Computed values

When ZrGaAl2 (I4/mmm) (at 10 GPa) is calculated with vdW-DF3-opt1, the mean atomic volume is 16.0 A^3/atom.
When Rb2HgGeSe4 (#121) ((100) biaxial strain, ε = -1.5%) is calculated with PBEsol+D3(BJ), the mean atomic volume is 26.5 A^3/atom.
When Ga3SeS (#10) is calculated with vdW-DF3-opt2, the mean atomic volume is 20.5 A^3/atom.
When PbSnSe2 (#123) ((001) biaxial strain, ε = -0.8%) is calculated with r2SCAN meta-GGA, the mean atomic volume is 28.0 A^3/atom.
We ran MACE-MPA-0+D3(BJ) (machine-learned potential) on Bi3AsSe6 (#160) and found that its mean atomic volume is 26.7 A^3/atom.
We ran rVV10 on aluminum arsenide (#129) and found that its mean atomic volume is 23.4 A^3/atom. In the lab, AlAs (F-43m) shows a volume of 22.67 Å³/atom (diffraction).
We ran DFT-LDA on SrHOI (#186) (at a pressure of 6 GPa) and found that its mean atomic volume is 18.7 A^3/atom.
We ran r²SCAN+SOC on CdHg3ZnSe5 (Imm2) (at 2 GPa) and found that its mean atomic volume is 26.8 A^3/atom.
We ran r²SCAN+rVV10 on germanium diselenide (#186) ((0001) biaxial strain, ε = -4.5%) and found that its mean atomic volume is 21.5 A^3/atom.
When SrInCuS3 (#63) is calculated with DFT-LDA, the mean atomic volume is 19.5 A^3/atom.
We ran GGA-PBEsol on chalcopyrite zinc silicon arsenide and found that its mean atomic volume is 21.4 A^3/atom.
We ran SevenNet-l3i5 (machine-learned potential) on Ti2RhPtGa2 (#187) ((0001) biaxial strain, ε = +0.8%) and found that its mean atomic volume is 15.5 A^3/atom.
We ran optB86b-vdW on RuPt2RhAl2 (P-4m2) and found that its mean atomic volume is 16.9 A^3/atom.
We ran r2SCAN meta-GGA on Mg2Zn3CdSe2Te4 (#5) and found that its mean atomic volume is 29.0 A^3/atom.
We ran GGA-PBEsol on ordered Mg0.25Hg0.75O (#115) and found that its mean atomic volume is 16.0 A^3/atom.
We ran MS-B86bl on ordered Ca0.25Ba0.75 (#225) and found that its mean atomic volume is 61.0 A^3/atom.
We ran r2SCAN meta-GGA on ordered Hf0.5Ti0.5V2 (#216) and found that its mean atomic volume is 15.5 A^3/atom.
When PbCd3Se4 (Cm) is calculated with DFT-LDA, the mean atomic volume is 27.7 A^3/atom.
When InAlPAs (#160) is calculated with SCAN+rVV10, the mean atomic volume is 24.0 A^3/atom.
When ordered BaZn0.5Cd0.5 (#123) is calculated with PET-OMat-S (machine-learned potential), the mean atomic volume is 37.1 A^3/atom.
When ordered MgSe0.5S0.5 (#129) (4/4 superlattice) is calculated with r²SCAN+D4, the mean atomic volume is 18.8 A^3/atom.
We ran PET-MAD-S 1.6 (machine-learned potential) on platinum monogermanide (#12) (at a pressure of 2 GPa) and found that its mean atomic volume is 17.6 A^3/atom. Experiment gives PtGe (Pnma) at ambient pressure a volume of 16.08 Å³/atom (diffraction).
We ran r2SCAN meta-GGA on In2Ge2ScGaS6 (#5) and found that its mean atomic volume is 21.9 A^3/atom.
We ran HSE06 hybrid DFT on In4S4TeSe (#44) and found that its mean atomic volume is 32.1 A^3/atom.